Calculated properties

Meep, on r2SCAN run on ThRhCd2 in Cmcm, gap: HSE06 finished: best focus (BF) difference between two pitches on the photomask = 12.8 nm, contrast for dense lines and spaces on the mask = 93.4 %
r2SCAN+rVV10 run on AlHg2AgSe4 (001) in I-42m, #121 finished: ionization potential (IP) = 5.61 eV
DFT (r2SCAN) run on CuAl2-type Ta2Ni in I4/mcm finished: theoretical density = 15.10 g/cm3, formation energy ΔEcp relative to the most competing phases = -58 meV/atom, atomisation energy per atom = 7.06 eV atom⁻¹, DOS at the Fermi level = 0.84 per eV per atom
r2SCAN+rVV10 run on TaBa3P3O in Pnma, #62 finished: theoretical Eg = 1.37 eV
DFT (r2SCAN) run on CdMg5O6 in P-3m1, #164 finished: theoretical Eg = 2.71 eV
G0W0 from r2SCAN run on Zn2SrP2 in P-3m1, #164 finished: G₀W₀ valence-band complexity factor = 1.2, mh* (G0W0, lightest direction) = 0.37 m0, mh* (G0W0, heaviest direction) = 0.72 m0, assured hole Fermi-surface complexity factor Nv*K* at the G₀W₀ level = 1.2, assured hole DOS mass mdh from single-shot GW = 0.51 m0
Boltzmann equation in r2SCAN+rVV10 run on Cu2O in Pn-3m, #224 finished: relative coherence contribution to the lattice thermal conductivity at 300 K (BTE, r2SCAN) = 6.95 %, lattice thermal conductivity anisotropy ratio κ_max/κ_min at 300 K (BTE, r2SCAN) = 1.00, lowest directional κL at 300 K (r2SCAN, phonon BTE) = 3.48 W m-1 K-1, mean relative spectral width of the phonon modes at 300 K from Boltzmann transport theory at the r²SCAN level = 4.10 %, direction-averaged lattice thermal conductivity κL at 300 K from dispersion-corrected r2SCAN = 3.48 W m-1 K-1; vs lab value: thermal conductivity 5.58 W/(m K) (cuprite, 299 K)
DFT (r2SCAN) run on NiCu7 in Fm-3m finished: K0 = 172 GPa
HSEsol run on GaIn3Sb4 in P-43m, #215 finished: magnetic moment = 0.00 μ_B/atom
r2SCAN+rVV10, harmonic run on Tb3Dy2Te6 in C2/m finished: one-dimensional root-mean-square displacement of tellurium at 298 K from dispersion-corrected r2SCAN = 0.0963 Å
r2SCAN+U run on double perovskite CrMn2SbO6 (101) finished: specific surface energy = 1.22 J/m²
the Bethe-Salpeter equation for an X-ray absorption spectrum (on r2SCAN's bands) run on monoclinic SiP2O7 in P21/c, #14 (remark: at one of P's 2 sites) finished: BSE absorption cross-section at the first P K-edge peak = 1.12 Mb
hybrid DFT (HSE06) run on Al12CaO19 in P63mc, #186 finished: theoretical Eg = 6.39 eV
QSGW run on TiTl2O3 in Pnma, #62 finished: theoretical Eg = 4.28 eV
DFT (r2SCAN) run on Ni2BaGe in Pmmn, #59 finished: theoretical density = 6.63 g/cm3, formation energy ΔEcp relative to the most competing phases = 19 meV/atom, atomisation energy per atom = 4.20 eV atom⁻¹, DOS at the Fermi level = 0.45 per eV per atom
r2SCAN+rVV10 run on MnGdSi in P4/nmm, #129 finished: current spin polarization = 16 %, √⟨v_F²⟩ = 2.06 10⁵ m/s, smallest principal plasma frequency = 1.47 eV, ρ × λ = 49.2 10⁻¹⁶ Ω m², resistivity–mean free path product along the most favorable axis = 46.2 10⁻¹⁶ Ω m², ρλ along the worst axis = 50.8 10⁻¹⁶ Ω m²
DFT (r2SCAN) run on Ga2SrB2O7 in Cmcm, #63 finished: atomic volume = 11.7 Å^3/atom; vs lab value: volume 11.67 Å³/atom (diffraction)
DFT (r2SCAN) run on Al2Nb3 (211) in P4/mbm, #127 finished: specific surface energy = 2.30 J/m²
DFT (r2SCAN) run on AlGaN2 in P3m1, #156 finished: κ_lat along the a axis at 300 K from the phonon Boltzmann equation in r2SCAN = 213.36 W m-1 K-1, κL along b at 300 K (r2SCAN, phonon BTE) = 213.36 W m-1 K-1, κph ∥ c (300 K, BTE, r2SCAN) = 133.16 W m-1 K-1, phonon mean free path at 50% cumulative lattice thermal conductivity at 300 K (BTE, r2SCAN) = 529.3 nm, lattice contribution to the thermal conductivity at 300 K (directional average, single isotope per element, r2SCAN + BTE) = 200.08 W m-1 K-1, proportion of heat-carrying phonon scattering due to four-phonon interactions in an r2SCAN BTE calculation at 300 K = 3.0 %
r2SCAN with independent particles and HSE06's gap, at long wavelengths run on W3Bi2O12 in P21/c, #14, gap: HSE06, wavelength: 589, thickness: 500 finished: static refractive index in the independent-particle approximation = 2.172, zero-frequency birefringence at the independent-particle level = 0.063
DFT (r2SCAN) run on ScZrGe4 in Amm2 finished: magnetic moment = 0.00 μ_B/atom
HSE06, with r2SCAN's spin-orbit correction run on PbCsI3 in Pnma, #62 finished: theoretical energy gap of the photodiode's absorbing layer = 2.48 eV
DFT (r2SCAN) run on Bi4As2Se3 in P-3m1, #164 finished: G-modulus = 20 GPa, E = 50 GPa
DFT (r2SCAN) run on In2ZnSeS3 in P2/m, #10 finished: atomic volume = 24.4 Å^3/atom
r2SCAN+rVV10 run on SbO(PO4) in C2/c finished: ΔHf = -1.98 eV atom⁻¹
r2SCAN+rVV10 run on Ba2TeCl2 in P-3m1, #164 finished: theoretical density = 4.29 g/cm3, formation energy ΔEcp relative to the most competing phases = 18 meV/atom, atomisation energy per atom = 4.56 eV atom⁻¹
hybrid DFT (HSE06) run on cubic perovskite CaCsF3 in Pm-3m, #221 finished: theoretical minimum direct band gap = 9.25 eV, theoretical band-gap energy (incl. SOC) = 9.17 eV
HSE06, on the structure from r2SCAN0 run on W2CuYO8 in P2/c, #13 finished: ε∞ (HSE06) = 4.63
DFT (r2SCAN) run on LiB6 (111) in Pm-3m, #221 finished: specific surface energy = 1.62 J/m²
r2SCAN+U run on Mo3In2O12 in Pbcn, #60 finished: theoretical density = 3.74 g/cm3, formation energy ΔEcp relative to the most competing phases = -34 meV/atom
GW (G0W0 from HSE06) run on GaGe2Sb in I-42d, start: HSE06 finished: theoretical Eg = 0.43 eV
DFT (r2SCAN) run on Ga5Mg2 in I4/mmm, #139 finished: ΔHf = -0.14 eV atom⁻¹; vs lab value: formation enthalpy -69.3 kJ/mol, or -0.1026 eV/atom (referred to solid Mg and solid Ga)